Simulation summary

When tetragonal Mn$_{2}$GaAl$_{2}$Si (manganese gallium aluminum silicide) (P4mm, no. 99) is calculated with DFT-LDA, the electronic density of states near the Fermi level (within about 0.2 eV) is 0.339 states/eV per atom, the spin polarisation of the electronic states near the Fermi level is 0.34 % and the largest on-site spin moment is 1.836 Bohr magnetons.
We ran DFT (PBEsol) on orthorhombic CuZnS$_{2}$ (copper zinc sulfide) (Pmc2$_{1}$, no. 26) and found that its electronic density of states near the Fermi level (within about 0.2 eV) is 0.595 states/eV per atom.
When hexagonal Hf$_{3}$C$_{2}$ (hafnium carbide) (P6$_{3}$/mmc, no. 194) (at a pressure of 8 GPa) is calculated with DFT (PBEsol), the electronic density of states near the Fermi level (within about 0.2 eV) is 0.220 states/eV per atom.
We ran DFT (PBEsol) on monoclinic Ga$_{3}$PBiSb (Cm, no. 8) (remark: doubtful) and found that its electronic density of states near the Fermi level (within about 0.2 eV) is 0.032 states/eV per atom.
We ran DFT (PBEsol) on hcp Sc (P6$_{3}$/mmc, no. 194) and found that its electronic density of states near the Fermi level (within about 0.2 eV) is 2.018 states/eV per atom.
We ran LAK on tetragonal CaCoNiAs$_{2}$ (calcium cobalt nickel arsenide) (I$\bar{4}$m2, no. 119) and found that its electronic density of states near the Fermi level (within about 0.2 eV) is 0.315 states/eV per atom, its spin polarisation of the electronic states near the Fermi level is -7.30 % and its largest on-site spin moment is 1.457 Bohr magnetons.
When cubic HoSb (holmium antimonide) (Fm$\bar{3}$m, no. 225) (with the lattice vectors of HoBi) is calculated with DFT (PBEsol), the electronic density of states near the Fermi level (within about 0.2 eV) is 8.937 states/eV per atom, the mean Fermi velocity ⟨v$_{F}$⟩ is 0.322 10⁵ m/s, the spin polarisation of the electronic states near the Fermi level is -96.34 % and the largest on-site spin moment is 3.587 Bohr magnetons. Measurements on unstrained HoSb (Fm-3m) find an ordered moment of 9.3 μB (powder, for Ho, neutron diffraction).
We ran DFT (PBEsol) on trigonal intermetallic Ag$_{2}$PdAl (P3m1, no. 156) (at a pressure of 2.5 GPa) and found that its electronic density of states near the Fermi level (within about 0.2 eV) is 0.321 states/eV per atom.
When AgZn (R-3m) is calculated with WC, the electronic density of states near the Fermi level (within about 0.2 eV) is 0.282 states/eV per atom.
We ran r2SCAN meta-GGA on hcp Al (P63/mmc) (-0.5% biaxial strain in the (0001) plane) and found that its electronic density of states near the Fermi level (within about 0.2 eV) is 0.381 states/eV per atom and its mean Fermi velocity ⟨v$_{F}$⟩ is 15.19 10⁵ m/s.
When Mn2AuAl (Pmmm) (-0.75% biaxial strain in the (001) plane) is calculated with r2SCAN meta-GGA, the electronic density of states near the Fermi level (within about 0.2 eV) is 0.604 states/eV per atom, the mean Fermi velocity ⟨v$_{F}$⟩ is 3.788 10⁵ m/s, the spin polarisation of the electronic states near the Fermi level is -45.04 % and the largest on-site spin moment is 3.534 Bohr magnetons.
We ran DFT (PBE) on monoclinic PdNi$_{3}$Ge$_{2}$Si$_{2}$ (Pm, no. 6) and found that its electronic density of states near the Fermi level (within about 0.2 eV) is 0.282 states/eV per atom.
We ran MS2 on tetragonal TeMoO$_{6}$ (P4/mmm, no. 123) (remark: doubtful: the average over energy may be far from the value at the Fermi level itself, and can even change the other way) and found that its electronic density of states near the Fermi level (within about 0.2 eV) is 0.072 states/eV per atom.
When hexagonal HfZr$_{3}$N$_{4}$ (hafnium zirconium nitride) (P$\bar{6}$m2, no. 187) is calculated with DFT (PBEsol) (remark: doubtful: the k-mesh, or the interpolation on it, may be too coarse), the electronic density of states near the Fermi level (within about 0.2 eV) is 0.281 states/eV per atom.
When hexagonal TaNb$_{4}$N$_{5}$ (tantalum niobium nitride) (P$\bar{6}$m2, no. 187) (+2% axial strain in the [11$\bar{2}$0] direction) is calculated with DFT (PBE), the electronic density of states near the Fermi level (within about 0.2 eV) is 0.093 states/eV per atom.
When full-Heusler VCo$_{2}$Sn is calculated with WC, the electronic density of states near the Fermi level (within about 0.2 eV) is 1.095 states/eV per atom, the mean Fermi velocity ⟨v$_{F}$⟩ is 1.532 10⁵ m/s, the spin polarisation of the electronic states near the Fermi level is 59.24 % and the largest on-site spin moment is 1.008 Bohr magnetons.